According to GAM, CsBe4P3 in P4/mmm (remark: without LO-TO splitting) has a highest phonon wavenumber at q = 0 (without LO–TO splitting) of 619 cm⁻¹.
According to r2SCAN+D3(BJ)-ATM, Ba₄N₂HBr in R3̄m, no. 166 (remark: without LO-TO splitting) has a highest phonon wavenumber at q = 0 (without LO–TO splitting) of 744 cm⁻¹.
At the GGA-PBEsol level, SrAl₄O₇ (strontium dialuminate) in C2/c, no. 15 (-1% (001) biaxial strain) (remark: without LO-TO splitting) shows a highest phonon wavenumber at q = 0 (without LO–TO splitting) of 948 cm⁻¹.
According to GGA-PBEsol, BaAgAuF₆ in C2, no. 5 (applied [001]–[010] shear of +6.75%) (remark: without LO-TO splitting) has a highest phonon wavenumber at q = 0 (without LO–TO splitting) of 588 cm⁻¹.
According to r²SCAN, MgAg2SiTe4 in I-42m (-2% biaxial strain in the (100) plane) (remark: without LO-TO splitting) has a highest phonon wavenumber at q = 0 (without LO–TO splitting) of 352 cm⁻¹.
At the PET-OMat-S (machine-learned potential) level, TaPd in P4/nmm (+1.5% biaxial strain in the (001) plane) (remark: without LO-TO splitting) shows a highest phonon wavenumber at q = 0 (without LO–TO splitting) of 184 cm⁻¹.
Experiment gives SiS2 (bulk chain structure of edge-sharing tetrahedra, Ibam) a highest zone-centre phonon of 630 cm⁻¹ (Raman). At the r²SCAN level, SiS₂ (silicon(IV) sulfide) in P3₂21, no. 154 (remark: without LO-TO splitting) shows a highest phonon wavenumber at q = 0 (without LO–TO splitting) of 544 cm⁻¹.
At the r²SCAN level, Zr₅Ir in Cmmm, no. 65 (with the lattice vectors of Nb₅Ir) (remark: without LO-TO splitting) shows a highest phonon wavenumber at q = 0 (without LO–TO splitting) of 237 cm⁻¹.
At the GGA-PBEsol level, TaNb3Ni2 in Fmm2 (remark: without LO-TO splitting) shows a highest phonon wavenumber at q = 0 (without LO–TO splitting) of 326 cm⁻¹.
At the PET-MAD-S 1.6 (machine-learned potential) level, Ti₂VSi₂Ge in Cmmm, no. 65 (remark: without LO-TO splitting) shows a highest phonon wavenumber at q = 0 (without LO–TO splitting) of 371 cm⁻¹.
According to PET-OMat-S (machine-learned potential), RbBiSe₂ in R3̄m, no. 166 (remark: without LO-TO splitting) has a highest phonon wavenumber at q = 0 (without LO–TO splitting) of 148 cm⁻¹.
According to GGA-PBEsol, BaCaBeSb₂ in Cmc2₁, no. 36 (at p = 1 GPa) (remark: without LO-TO splitting) has a highest phonon wavenumber at q = 0 (without LO–TO splitting) of 375 cm⁻¹.
According to HSE, Hf2ZnN in P63/mmc (at 4.5 GPa) (remark: without LO-TO splitting) has a highest phonon wavenumber at q = 0 (without LO–TO splitting) of 576 cm⁻¹.
At the rVV10 level, SnH₄ (tin(IV) hydride) in C2/c, no. 15 (at p = 1 GPa) (remark: without LO-TO splitting) shows a highest phonon wavenumber at q = 0 (without LO–TO splitting) of 1879 cm⁻¹.
According to GGA-PBEsol, AlBAs2 in P-4m2 (+0.5% biaxial strain in the (001) plane) (remark: without LO-TO splitting) has a highest phonon wavenumber at q = 0 (without LO–TO splitting) of 600 cm⁻¹.
According to GGA-PBEsol, NaAuZn2Sn in I4mm (on the lattice of SrAuZn2Sn) (remark: without LO-TO splitting) has a highest phonon wavenumber at q = 0 (without LO–TO splitting) of 157 cm⁻¹.